First-principles data

We ran r²SCAN on CaBeSiO4 in Cm and found that its volume is 12 Å³/atom.
We ran r²SCAN on CaCo$_{4}$Sb$_{12}$ (calcium cobalt antimonide) in #204 and found that its field gradient's asymmetry (Sb) is 0.46, its quadrupole coupling size (Sb) is 196 MHz and its highest NQR line (Sb) is 56.7 MHz.
We ran r²SCAN on CaFe$_{2}$As$_{2}$ (calcium iron arsenide) in #139 and found that its states at the Fermi level is 0.11 per eV per atom.
We ran r²SCAN on CaCu5-type ThFe$_{5}$ and found that its volume is 15 Å³/atom. When it is measured, the volume is 15.34 Å³/atom (diffraction).